First-principles data

## Al2CaO6Zr (P4/mmm, #123)
DFT (PBE) results
volume: 10 Å³/atom

## ordered In0.8Al0.2P (R3m, #160)
PET-OMAD-S (machine-learned potential) results
lowest optical phonon at the zone centre (negative if imaginary): 39.65 cm⁻¹

## MoCoSi (F-43m), -3% biaxial strain in the (001) plane, other dimensions held
DFT (PBEsol) results
mean distance to the nearest neighbour: 2.330 Å
shortest distance from Co to its first shell of neighbours: 2.330 Å
longest distance from Co to its first shell of neighbours: 2.330 Å

## Hf3ZrCN3 (Pm), +0.8% uniaxial strain along [100]
rev-vdW-DF2 results
density of states within about 0.2 eV of the Fermi level: 0.265 states/eV per atom

## ordered VTe1.5S0.5, nanosheet
DFT (PBEsol) results
density of states within about 0.2 eV of the Fermi level: 0.674 states/eV per atom
spin polarisation near the Fermi level: -14.30 %
largest spin moment on one atom: 0.713 μB

## MgSe3Zn2 (P3m1, #156)
GW (G₀W₀@PBE) results
calculated smallest direct gap: 2.432 eV

## L10 FeNi, started as Cmmm
DFT (PBEsol) results
formation energy: -0.1 eV/atom

## WMoS2Se2 (P-6m2), -3% biaxial strain in the (0001) plane
HSE06@PBE results
calculated smallest direct gap: 1.751 eV
measured: WMoS2Se2 (alloy, P63/mmc): optical gap = 1.74 eV (nanostructure, UV-Vis absorbance)

## Ti2V2CN (C2/m)
PET-OMAD-S (machine-learned potential) results
remark: without LO-TO splitting
highest zone-center phonon: 794 cm-1

## FeMnNiO4 (Imma, #74)
DFT (PBEsol) results
density of states within about 0.4 eV of the Fermi level: 0.346 states/eV per atom
spin polarisation near the Fermi level: 71.38 %
largest spin moment on one atom: 3.135 μB

## F6Rb2Si (Fm-3m, #225), -1% uniaxial strain along [111]
DFT (PBEsol) results
static dielectric constant: 5

## cubic Ba2O6TaY
DFT-LDA results
volume: 14 Å³/atom